[PBEsol+DMFT] NbHf2Se3Te3 (P3m1), -2% (0001) biaxial strain: largest paramagnetic-state d-shell local moment at long times = 0.234 Bohr magnetons, maximum equal-time d-shell moment = 1.757 Bohr magnetons, QP mass enhancement = 1.117
[r2SCAN+D3(BJ)] α-SnO (P4/nmm), +1.2% uniaxial strain along [110]: computed minimum vertical band gap = 2.214 eV [measured: unstrained SnO (P4/nmm): smallest direct gap = 2.27 eV]
[DFT (PBEsol)] HfLa3N2 (I4/mmm): E_form = -1.0 eV/atom
[DFT (PBEsol)] YGa2ScN4 (Pmm2): G_Hill = 41.79 GPa, Hill Young's modulus EH = 114.6 GPa, isotropic Poisson ratio (VRH) = 0.371, longitudinal wave velocity of the polycrystalline aggregate = 6.367 km/s, transverse acoustic velocity vT in polycrystalline form = 2.881 km/s
[DFT (r2SCAN)] AlIn2NiO6 (R3): DOS near EF (about ±0.2 eV) = 0.379 states/eV per atom, spin polarization P close to the Fermi level = 100 %, maximum spin magnetic moment on a single atom = 1.020 Bohr magnetons
[DFT (r2SCAN)] Au4TeSeS6 (P1): crystal density = 6.645 g/cm³, lattice parameter a = 6.612 Å, lattice constant b = 6.704 Å, average nearest-neighbor distance at the 4-coordinate Au site = 2.726 Å
[MACE-MPA-0 (machine-learned potential)] NbCrW4CN5 (Pm): G_Hill = 149.6 GPa, Hill Young's modulus EH = 393.7 GPa, isotropic Poisson ratio (VRH) = 0.316, longitudinal wave velocity of the polycrystalline aggregate = 6.428 km/s, transverse acoustic velocity vT in polycrystalline form = 3.334 km/s, θD from the mean sound velocity = 517.5 K
[hybrid DFT (HSE06)] BaZnPb6 (P4/mmm): softest optical mode frequency at q = 0 (negative if unstable) = 19.11 1/cm
[HSE06+D3] C4H4O2 (P2_1) (remark: doubtful: two programs disagree under rVV10): lattice parameter a = 3.855 Å [measured: a = 3.942, b = 7.11, c = 7.878 Å (single crystal, 298 K, single-crystal X-ray diffraction, on the paper's own axes)]
[DFT (r2SCAN)] Pt4Ni4Ga (I4/mmm): transverse acoustic velocity vT in polycrystalline form = 2.444 km/s, θD from the mean sound velocity = 345.9 K
[DFT (PBEsol)] GaNiCr4S8 (F-43m): elastic constant C44 = 14.65 GPa, maximum spin magnetic moment on a single atom = 2.584 Bohr magnetons, isotropic Poisson ratio (VRH) = 0.402, longitudinal wave velocity of the polycrystalline aggregate = 5.358 km/s, transverse acoustic velocity vT in polycrystalline form = 2.172 km/s, θD from the mean sound velocity = 288.2 K
[DFT (r2SCAN)] thallium(I) arsenate (Tl3AsO4) (P-43n): E_form = -1.1 eV/atom
[DFT (PBEsol)] RhIrBaO6 (P312), under 8 GPa pressure: atomic volume = 13 Å^3/atom
[HSE12s] CrMo2O8 (P-3m1): magnetic moment = 0.2 μB/atom
[DFT (PBEsol)] MgPt2Zr (P4_2/mmc): bulk modulus = 141 GPa
[DFT (r2SCAN)] Al2Zn2Ti2Hf (C2/m), +2.25% (001) biaxial strain (remark: doubtful: the average over energy may be far from the value at the Fermi level itself, and can even change the other way): DOS near EF (about ±0.4 eV) = 0.702 states/eV per atom
[optB88-vdW] SrCu2O2 (I41/amd) (remark: doubtful: the result may have an error that comes from the set-up or the analysis): CBM effective mass = 0.46 m_0
[MVS] HgGa2Te2Se2 (P1): CBM effective mass = 0.19 m_0
[HSE06+BSE] C8H20AuF6N4P (C2/m): exciton binding energy (lowest direct state) = 1.502 eV, lowest optically allowed excitonic transition energy = 3.333 eV, refractive index at λ = 589 nm from the Bethe–Salpeter equation = 1.683
[r2SCAN+D3(BJ)-ATM] C16H12N8Se2 (P-1): atomic volume = 11 Å^3/atom
[PET-OMat-S (machine-learned potential)] SrPtSn3 (I4mm): G_Hill = 17.22 GPa, Hill Young's modulus EH = 47.25 GPa, elastic constant C11 = 88.16 GPa, elastic constant C12 = 46.12 GPa, elastic constant C13 = 49.99 GPa, elastic constant C33 = 85.99 GPa
[PET-OMat-S (machine-learned potential)] LaNiCu2 (R3m): G_Hill = 25.61 GPa, Hill Young's modulus EH = 69.27 GPa, elastic constant C11 = 137.7 GPa, elastic constant C12 = 65.33 GPa, elastic constant C13 = 51.17 GPa, elastic constant C33 = 104.8 GPa
[DFT (PBEsol)] Cu4Mg2CaSr (P4/mmm): computed bandgap energy = 0.0 eV
[DFT (LDA)] PtCo4Mo (F-43m) (remark: without LO-TO splitting): highest phonon wavenumber at q = 0 (without LO–TO splitting) = 434 1/cm
[DFT (r2SCAN)] PbCs2F6 (Fm-3m): εs = 6
[WC] Sr2MgS3 (P-3m1): bulk modulus = 59 GPa
[DFT (PBEsol)] TlCaO6I (P312) (remark: without LO-TO splitting): highest phonon wavenumber at q = 0 (without LO–TO splitting) = 673 1/cm
[DFT (r2SCAN)] CdAl2Pd3Y3 (Amm2): E_form = -0.9 eV/atom
[SevenNet-l3i5 (machine-learned potential)] NiPd3Fe4 (I4/mmm): bulk modulus = 169 GPa
[DFT (r2SCAN)] B11 AuTi: atomic volume = 17 Å^3/atom [measured: AuTi (Pm-3m): volume = 17.23 Å³/atom (diffraction)]
[DFT (PBEsol)] In2MgGeN4 (Pmm2): E_form = -0.1 eV/atom
[HISS] Fr2AsOF5 (I4mm), -2.4% axial strain along [110] at fixed cross-section: computed bandgap energy = 6.1 eV